First-principles data

According to r²SCAN, Ti5Si2N8 (0001) in P-3m1 has a work function of 5.09 eV. At the r²SCAN level, HfLi8O6 in P6_3cm shows an E_form of -2.32 eV/atom. According to r2SCAN+rVV10, CaPt4O5 in I4/m has a mass density of 10.69 g/cc, a decomposition energy ΔE_d (compound minus competing phases) of 682 meV/atom, a cohesive energy (E_coh) of 4.57 eV/atom and a density of states at the Fermi energy of 0.43 per eV per atom. At the r²SCAN level, Ga2Ni2YCa in P4mm shows a total magnetic moment per atom of 0.00 μB/atom. According to r2SCAN+rVV10, Sc2O2Te in I4/mmm has an E_form of -3.06 eV/atom. At the the study of doping limits (r2SCAN, against HSE06's band edges) level, ilmenite cadmium metastannate in R-3 shows a Fermi-level limit for hole doping, measured upward from the top of the valence band of 1.81 eV and an E_CBM − E_pin for n-type doping of -1.47 eV. According to r2SCAN+rVV10, MgRaF4 in Cmcm has a total magnetic moment per atom of 0.00 μB/atom. At the HSE level, Sr2SnO4 in Pbam shows a computed electronic band gap of 4.14 eV. Experiment gives Sr2SnO4 (Cmce) an optical gap of 4.6 eV (roughly, at an unstated temperature, by optical absorption). According to r2SCAN+rVV10, BaSc2ZrS6 in C2/m has a mass density of 3.20 g/cc, a decomposition energy ΔE_d (compound minus competing phases) of 4 meV/atom and a cohesive energy (E_coh) of 5.69 eV/atom. According to r2SCAN+rVV10, Pt8Te7 in R3m has a mean atomic volume of 23.8 Å³/atom. According to a learned potential, on a structure that the potential relaxed and DFT didn't, NaAg4BiF8 in I-4 has an equilibrium volume V_0 from ML force field relaxation only (no DFT relaxation) of 13.56 Å³/atom, an E_f (MLIP energy and geometry, not DFT-relaxed) of -1.682 eV/atom and a MLIP energy above competing phases (MLIP-relaxed structure, no DFT relaxation) of 20 meV/atom. According to r2SCAN+rVV10, SnOs2Sc4Ba in Cmcm has a mass density of 7.18 g/cc, a decomposition energy ΔE_d (compound minus competing phases) of -11 meV/atom, a cohesive energy (E_coh) of 5.48 eV/atom and a density of states at the Fermi energy of 0.43 per eV per atom. At the GGA-PBEsol level, Ta2BS2 (0001) in R-3m shows a surface formation energy of 0.04 J m⁻². At the HSE level, Mg2Li11N5 in P6_3/mmc shows a computed electronic band gap of 2.87 eV. At the r²SCAN level, Co4Ni16OsPt19 in I4 shows a mean atomic volume of 13.2 Å³/atom. At the r2SCAN+U level, WAs2O7 in P2_13 (remark: the crystal is unstable) shows a reaction energy for O2 evolution of 0.60 eV per molecule. At the r²SCAN level, KBa7Sr7GdO32 in P1 (remark: the magnetic order is undecided) shows a site magnetic moment (max.) of 6.86 μ_B. According to HSE, NbCa4Li10NaSi4S20 in I222 has a computed electronic band gap of 2.47 eV. According to r2SCAN+U+rVV10, Re2TiNi2TeO14 in P3 has a bulk modulus B of 62 GPa. At the r2SCAN+rVV10 level, Rb3SbTe4 in Pnma shows an E_form of -0.81 eV/atom. According to r²SCAN, the (001) surface of TlCu7Pd24S14 in Cm (remark: on the TlPd2 side of (001), with the saddle 0.16 eV below the gas) has an E_a(H2(g) dissociative adsorption, r2SCAN) of 0 eV. At the r²SCAN level, the (001) surface of TlCuMg17Cd5S24 in P1 shows a surface formation energy of 0.57 J m⁻². According to r²SCAN, Ga3Na3Sb4 in I-43d has a mass density of 5.09 g/cc, a decomposition energy ΔE_d (compound minus competing phases) of 106 meV/atom and a cohesive energy (E_coh) of 2.47 eV/atom. At the r²SCAN level, manganese mononitride (MnN) in I4/mmm shows a modulus of rigidity of 79 GPa and an E-modulus of 196 GPa.